Simulation summary

2H-CuO2Sc
functional: PW91
calculated electronic band gap: 2.36 eV
experimental value: CuO2Sc (phase not stated): optical gap 3.3 eV

FeNiPdPt [No. 123]
functional: DFT-PBEsol
average volume per atom: 13.0 Å3/atom

BaSe3Ti [No. 38]
functional: WC
enthalpy of formation: -1.46 eV/atom

Bi2CdTi [No. 160]
functional: PET-OMAD-S (machine-learned potential)
bulk modulus: 44 GPa

cuprite Cu2O, +1.5% biaxial strain parallel to (001), zero out-of-plane strain
functional: DFT (LDA)
calculated electronic band gap: 0.48 eV
experimental value: unstrained Cu2O (cuprite, Pn-3m): band gap 2.0 eV

AlGa3In2Sb6 [No. 8], [010]–[100] shear strain: +1.2%
functional: DFT-PBE
E_strain: 0.327 meV atom⁻¹
σ_shear: 0.281 GPa

Sr4Co5As5 [Cmcm]
functional: DFT-PBE
net magnetic moment μ: 0.11 μB/atom

HfO6Pb2Zr [No. 25]
functional: SevenNet-0 (machine-learned potential)
remark: without LO-TO splitting
highest-frequency Γ mode without LO–TO splitting: 750 cm⁻¹

AgCuLiS2 [No. 12]
functional: DFT (LDA)
density of electronic states g(E) within roughly 0.2 eV on either side of the Fermi level: 0.260 states/eV per atom

HfWC [P3m1]
functional: DFT (r2SCAN)
density of electronic states g(E) within roughly 0.2 eV on either side of the Fermi level: 0.232 states/eV per atom
average band velocity magnitude at E_F: 2.391 10⁵ m/s

HfO3Sr [No. 127]
functional: DFT-PBEsol
calculated density: 7.738 g/cm^3
mean nearest-neighbour distance: 2.173 angstrom
cell parameter a: 5.714 angstrom
c: 4.129 angstrom
d_min(Hf–any atom): 2.063 angstrom
experimental value: HfO3Sr (orthorhombic perovskite, Pnma): density 7.6 g/cm³

ordered Sn0.375Ge0.375Si0.25 [No. 25], +1% axial strain in the [010] direction
functional: GFN1-xTB (tight binding)
average volume per atom: 26.8 Å3/atom

SnGeO4 [P-3m1], -2% biaxial strain in the (0001) plane
functional: rVV10
average volume per atom: 12.3 Å3/atom

CoNi2W [No. 216]
functional: DFT-PBE
remark: doubtful: it includes the strain energy of another functional's geometry
enthalpy of formation: 0.09 eV/atom

S3SiZn [No. 9], -1.5% axial strain in the [001] direction
functional: SevenNet-l3i5 (machine-learned potential)
average volume per atom: 21.7 Å3/atom

O2Sn [No. 180]
functional: DFT-PBE
calculated density: 3.591 g/cm^3
mean nearest-neighbour distance: 1.950 angstrom
cell parameter a: 6.029 angstrom
c: 6.641 angstrom
average distance from the Sn site to its 4 nearest neighbors: 1.950 angstrom
experimental value: O2Sn (tetragonal, P42/mnm): density 7 g/cm³

BiVO4 [P-4m2], on the lattice of BiNbO4
functional: DFT-PBE
density of electronic states g(E) within roughly 0.2 eV on either side of the Fermi level: 0.485 states/eV per atom
spin polarisation near the Fermi level: 46.08 %
largest single-site spin moment (m_max): 0.439 μB

ordered In0.4Ga0.6N [No. 160]
functional: MACE-MPA-0 (machine-learned potential)
G_Hill: 63.76 GPa
E_Hill: 163.6 GPa
elastic stiffness c11: 224.4 GPa
elastic stiffness c12: 74.88 GPa
elastic stiffness c13: 62.46 GPa
elastic stiffness c33: 286.3 GPa

Al4Ni3Pt [No. 6]
functional: PET-OMat-S (machine-learned potential)
lowest zone-center optical phonon frequency (negative if imaginary): 101.6 cm⁻¹

D022 Al3Ti, -2.4% [110] uniaxial strain, lateral dimensions fixed
functional: DFT (LDA)
density of electronic states g(E) within roughly 0.2 eV on either side of the Fermi level: 0.404 states/eV per atom
average band velocity magnitude at E_F: 4.818 10⁵ m/s
E_strain: 8.681 meV atom⁻¹
σ (uniaxial, tension positive): -7.849 GPa

SnSi3O8 [R3m]
functional: DFT-PBEsol
average volume per atom: 19.8 Å3/atom

NaCl-type HLi, -1.5% axial strain in the [110] direction
functional: DFT-PBE
average volume per atom: 7.9 Å3/atom
experimental value: unstrained HLi (Fm-3m): volume 8.45 Å³/atom (diffraction)

Ca2F6Sr [No. 164], (0001)-plane biaxial strain: -3.6%
functional: DFT-PBE
E_strain: 14.41 meV atom⁻¹
mean biaxial stress (tension positive): -4.418 GPa

AsLiNiO4 [No. 82]
functional: PET-OMat-S (machine-learned potential)
lowest zone-center optical phonon frequency (negative if imaginary): 122.0 cm⁻¹